r2SCAN run on rhombohedral indium gallium phosphide InGa₆P₇ in R3m, at 2 GPa finished: unit cell dimension a = 3.868 angstrom, length of lattice vector c = 66.55 angstrom, density ρ = 4.332 g/cm3, average nearest-neighbor distance ⟨dNN⟩ = 2.351 angstrom, shortest bond length from Ga to its first coordination sphere = 2.329 angstrom, maximum distance from Ga to its first-shell neighbors = 2.361 angstrom
r2SCAN run on brownmillerite Sr₂In₂O₅ in Ima2, +1.2% biaxial strain in the (100) plane finished: unit cell dimension a = 15.67 angstrom, b-axis lattice constant = 6.140 angstrom, length of lattice vector c = 5.907 angstrom, density ρ = 5.668 g/cm3, average nearest-neighbor distance ⟨dNN⟩ = 2.173 angstrom, shortest bond length from In to its first coordination sphere = 2.028 angstrom [measured: Sr2In2O5 (Ima2): a = 15.84, b = 6.049, c = 5.81 Å (diffraction, on the paper's own axes)]
HSE06 run on ZnTe in P6422, +1.5% uniaxial strain along [0001] finished: unit cell dimension a = 4.293 angstrom, length of lattice vector c = 9.876 angstrom, density ρ = 6.098 g/cm3, average nearest-neighbor distance ⟨dNN⟩ = 2.705 angstrom, shortest bond length from Zn to its first coordination sphere = 2.705 angstrom, maximum distance from Zn to its first-shell neighbors = 2.705 angstrom [measured: unstrained ZnTe (zincblende, F-43m): density 5.639 g/cm³]
r2SCAN run on monoclinic Nb-V compound Nb₅V in C2/m finished: unit cell dimension a = 10.27 angstrom, b-axis lattice constant = 3.261 angstrom, length of lattice vector c = 6.504 angstrom, density ρ = 8.261 g/cm3, average nearest-neighbor distance ⟨dNN⟩ = 2.783 angstrom, angle β between the conventional lattice vectors a and c = 108.0 deg
r2SCAN run on monoclinic Zn-Al compound Zn₃Al in C2/m finished: unit cell dimension a = 8.777 angstrom, b-axis lattice constant = 2.917 angstrom, length of lattice vector c = 4.713 angstrom, density ρ = 6.210 g/cm3, average nearest-neighbor distance ⟨dNN⟩ = 2.634 angstrom, angle β between the conventional lattice vectors a and c = 98.44 deg
r2SCAN run on tetragonal Mg-Mn-Co compound MgMnCo₂ in P4/mmm, -1.5% biaxial strain in the (001) plane finished: unit cell dimension a = 2.820 angstrom, length of lattice vector c = 6.190 angstrom, density ρ = 6.649 g/cm3, average nearest-neighbor distance ⟨dNN⟩ = 2.463 angstrom, shortest bond length from Co to its first coordination sphere = 2.397 angstrom, maximum distance from Co to its first-shell neighbors = 2.820 angstrom
r2SCAN run on β-Ti3Au in Pm-3n finished: unit cell dimension a = 5.084 angstrom, density ρ = 8.608 g/cm3, average nearest-neighbor distance ⟨dNN⟩ = 2.617 angstrom [measured: a = 5.094 Å (A15)]
PBEsol run on monoclinic potassium calcium tin sulfide K₂CaSn₂S₄ in C2/m finished: unit cell dimension a = 16.15 angstrom, b-axis lattice constant = 4.031 angstrom, length of lattice vector c = 10.27 angstrom, density ρ = 2.979 g/cm3, average nearest-neighbor distance ⟨dNN⟩ = 2.695 angstrom, angle β between the conventional lattice vectors a and c = 126.2 deg
r2SCAN run on trigonal indium gallium aluminum nitride In₂GaAlN₄ in P3m1 finished: unit cell dimension a = 3.336 angstrom, length of lattice vector c = 10.95 angstrom, density ρ = 6.015 g/cm3, average nearest-neighbor distance ⟨dNN⟩ = 1.989 angstrom
r2SCAN run on Cu2CdGeTe4 in I-42m finished: unit cell dimension a = 6.182 angstrom, length of lattice vector c = 12.00 angstrom, density ρ = 5.958 g/cm3, average nearest-neighbor distance ⟨dNN⟩ = 2.614 angstrom, shortest bond length from Cu to its first coordination sphere = 2.572 angstrom, maximum distance from Cu to its first-shell neighbors = 2.572 angstrom [measured: a = 6.14 Å (tetragonal, XRD), density 6.05 g/cm³ (tetragonal)]
PBEsol run on InGaSTe in Pm, +2% biaxial strain in the (001) plane finished: unit cell dimension a = 4.897 angstrom, b-axis lattice constant = 4.134 angstrom, length of lattice vector c = 10.51 angstrom, density ρ = 5.375 g/cm3, average nearest-neighbor distance ⟨dNN⟩ = 2.532 angstrom, shortest bond length from S to its first coordination sphere = 2.328 angstrom
r2SCAN+rVV10 run on orthorhombic lead oxide PbO in Pnma finished: unit cell dimension a = 12.05 angstrom, b-axis lattice constant = 3.494 angstrom, length of lattice vector c = 3.567 angstrom, density ρ = 9.873 g/cm3, average nearest-neighbor distance ⟨dNN⟩ = 2.218 angstrom, shortest bond length from Pb to its first coordination sphere = 2.218 angstrom [measured: PbO (phase not stated): density 9.5 g/cm³ (293 K)]
r2SCAN run on tetragonal W-Hg compound W₈Hg in I4/mmm, +1.2% uniaxial strain along [001] finished: unit cell dimension a = 9.591 angstrom, length of lattice vector c = 3.218 angstrom, density ρ = 18.75 g/cm3, average nearest-neighbor distance ⟨dNN⟩ = 2.710 angstrom, shortest bond length from W to its first coordination sphere = 2.621 angstrom, maximum distance from W to its first-shell neighbors = 3.332 angstrom
r2SCAN run on Rb2CdF6 in Fm-3m finished: unit cell dimension a = 8.581 angstrom, density ρ = 4.176 g/cm3, average nearest-neighbor distance ⟨dNN⟩ = 2.265 angstrom
PBEsol run on triclinic Ag₂CdZn₃AlGaS₈ in P1 finished: unit cell dimension a = 6.371 angstrom, b-axis lattice constant = 6.642 angstrom, length of lattice vector c = 7.812 angstrom, density ρ = 4.408 g/cm3, average nearest-neighbor distance ⟨dNN⟩ = 2.321 angstrom
r2SCAN run on Y2AgSn in Fm-3m finished: unit cell dimension a = 7.382 angstrom, density ρ = 6.678 g/cm3, average nearest-neighbor distance ⟨dNN⟩ = 3.196 angstrom
HSE06 run on CsLi2SeCl in I4mm finished: unit cell dimension a = 4.322 angstrom, length of lattice vector c = 13.96 angstrom, density ρ = 3.327 g/cm3, average nearest-neighbor distance ⟨dNN⟩ = 2.736 angstrom
r2SCAN run on orthorhombic chromium boride CrB₄ in Immm, +0.8% biaxial strain in the (001) plane finished: unit cell dimension a = 2.872 angstrom, b-axis lattice constant = 4.770 angstrom, length of lattice vector c = 5.453 angstrom, density ρ = 4.235 g/cm3, average nearest-neighbor distance ⟨dNN⟩ = 1.798 angstrom, shortest bond length from B to its first coordination sphere = 1.726 angstrom [measured: CrB4 (Immm): a = 2.866, b = 4.744, c = 5.477 Å (diffraction, on the paper's own axes); unstrained CrB4 (Pnnm): density 4.25 g/cm³ (theoretical density)]
r2SCAN run on tetragonal La₂AsSe in P4/mmm finished: unit cell dimension a = 4.345 angstrom, length of lattice vector c = 6.141 angstrom, density ρ = 6.183 g/cm3, average nearest-neighbor distance ⟨dNN⟩ = 3.070 angstrom
PBEsol run on trigonal GeSi₅C₂ in P3m1 finished: unit cell dimension a = 3.373 angstrom, length of lattice vector c = 11.96 angstrom, density ρ = 3.339 g/cm3, average nearest-neighbor distance ⟨dNN⟩ = 2.051 angstrom
r2SCAN run on TiTa2VC3 in R3m finished: unit cell dimension a = 3.070 angstrom, length of lattice vector c = 29.71 angstrom, density ρ = 10.21 g/cm3, average nearest-neighbor distance ⟨dNN⟩ = 2.126 angstrom
PBEsol run on tetragonal Au-In compound Au₂In in I4/mcm finished: unit cell dimension a = 5.504 angstrom, length of lattice vector c = 8.070 angstrom, density ρ = 13.82 g/cm3, average nearest-neighbor distance ⟨dNN⟩ = 2.782 angstrom
rVV10 run on trigonal TaMoS₃Te in P3m1 finished: unit cell dimension a = 3.367 angstrom, length of lattice vector c = 12.88 angstrom, density ρ = 6.572 g/cm3, average nearest-neighbor distance ⟨dNN⟩ = 2.530 angstrom
rVV10 run on trigonal TaSn₂S₂Se₄ in P3m1 finished: unit cell dimension a = 3.743 angstrom, length of lattice vector c = 18.27 angstrom, density ρ = 5.979 g/cm3, average nearest-neighbor distance ⟨dNN⟩ = 2.663 angstrom